crystal  symmetry  theory  volume per atom [A^3/atom]  expt.
alpha-AgGaO2  R-3m  PET-MAD-S 1.6 (machine-learned potential)  12.0  AgGaO2 (Pna21): volume 13.59 Å³/atom (293 K, diffraction)
BiSb₃Se₃Te₃  Cm, #8  PET-OMAD-S+D3(BJ) (machine-learned potential)  27.7  -